Computed values

[PBE+D3(BJ)] LaLuO3 (P3m1), +1.5% biaxial strain in the (0001) plane, other dimensions held: theoretical smallest direct gap = 3.859 eV [experiment: unstrained LaLuO3 (perovskite, Pnma): optical gap 5.6 eV]
[B3LYP] ordered SnS0.6Se1.4 (Cm), +2.4% (010) biaxial strain, out-of-plane dimension fixed: theoretical smallest direct gap = 1.809 eV
[PBE0@PBE] Li2PdO2 (Immm), uniaxially strained by -1.5% along [010]: theoretical smallest direct gap = 4.509 eV
[HSE06 hybrid DFT] BN (F-43m): theoretical smallest direct gap = 10.54 eV [experiment: BN (hexagonal (layered), P63/mmc): smallest direct gap 6.42 eV (film, 300 K, photocurrent excitation spectroscopy)]
[HSEsol] Zn3S2Te (I-4m2), -4.5% (001) biaxial strain, out-of-plane dimension fixed: theoretical smallest direct gap = 2.109 eV
[GW (G0W0 from PBE)] B20 iron monosilicide, +1% biaxial strain parallel to (111) (remark: doubtful: the step to a band edge, which was taken from another method's bands, may not hold here): theoretical smallest direct gap = 0.190 eV [experiment: unstrained FeSi (P213): smallest direct gap 0.08 eV (single crystal, 4.2 K, infrared reflectivity and THz spectroscopy)]
[HSE06@PBE] ordered In0.75Ga0.25P0.5As0.5 (Cm), +3% biaxial strain parallel to (001) (remark: doubtful: the gap is so narrow that the bands may be crossed or inverted): theoretical smallest direct gap = 0.089 eV
[r2SCAN meta-GGA] bismuth selenide (C2/c): theoretical smallest direct gap = 1.022 eV [experiment: Bi2Se3 (tetradymite, R-3m): band gap 0.27 eV (298 K)]
[HSEsol] KYS2 (R-3m), at 3 GPa: theoretical smallest direct gap = 3.910 eV
[HSE06@PBE] ordered In0.5Al0.5N (P3m1), uniaxially strained by +2% along [0001]: theoretical smallest direct gap = 1.728 eV [experiment: In0.5Al0.5N (alloy, wurtzite, P63mc): optical gap 2.56 eV (film, sputtered on sapphire, degenerate n-type 10^20-10^21 cm-3, Burstein-Moss shifted)]
[vdW-DF2] ordered MoSe1.5Te0.5 (Imm2), +1.5% biaxial strain parallel to (010): theoretical smallest direct gap = 0.778 eV [experiment: MoSe1.5Te0.5 (alloy, P63/mmc): optical gap 1.42 eV (1 layer, photoluminescence peak)]
[DFT-LDA] molybdenum disulfide, 2D form: theoretical smallest direct gap = 1.673 eV
[HSE06@PBE] ordered Hf0.5Zr0.5Sn0.5Si0.5O4 (Pmmm), +2.25% shear deformation between [010] and [100]: theoretical smallest direct gap = 3.649 eV
[r2SCAN0] Sc2InBN4 (Cmmm) (remark: doubtful: the step to a band edge, which was taken from another method's bands, may not hold here): theoretical smallest direct gap = 2.478 eV
[PBE0@PBE] ordered Cs0.5Rb2.5AuGe4 (Pmm2), -0.8% biaxial strain parallel to (001) (remark: doubtful: the step to a band edge, which was taken from another method's bands, may not hold here): theoretical smallest direct gap = 2.100 eV
[revPBE] Zr3Si3N8 (P-6), -0.8% biaxial strain parallel to (0001): theoretical smallest direct gap = 2.187 eV